First-principles data

At the DFT-HSE06 level, ScTe₂ (Immm) shows a computed band gap of 0.0 eV.
According to DFT-HSE06, Bi₃GaO₆ (Cmc2₁) has a computed band gap of 3.6 eV.
According to DFT-HSE06, In12Sb3PO28 (C2/m) has a computed band gap of 2.2 eV.
When Bi2O2(TeO3) (Aem2) is measured, the band gap is 3.21 eV. According to G0W0 with spin-orbit coupling, Bi2O2(TeO3) (Aem2) has a computed band gap of 3.7 eV.
According to DFT-HSE06, Sr₆ScGa(BO₃)₆ (R3̄) has a computed band gap of 6.7 eV.
According to GW (G0W0 from r2SCAN), Ba₃SeO₆ (R3̄) (start: r²SCAN) has a computed band gap of 5.3 eV.
According to DD-r2SCANH with spin-orbit coupling, YInSe₃ (R3m) has a computed band gap of 1.7 eV.
According to DFT-HSE06, Ga8RhTa7F48 (P1) has a computed band gap of 3.5 eV.
At the DFT-HSE06 level, MgHgF4 (P21/c) shows a computed band gap of 4.3 eV.
According to DFT-HSE06, Sc2GeSe (I41/amd) has a computed band gap of 0.0 eV.
According to DFT-r2SCAN, ErRhGa (Pnma) (remark: 4f levels left out) has a computed band gap of 0.0 eV.
According to DFT-HSE06, AgAlSeS (Cc) has a computed band gap of 2.7 eV.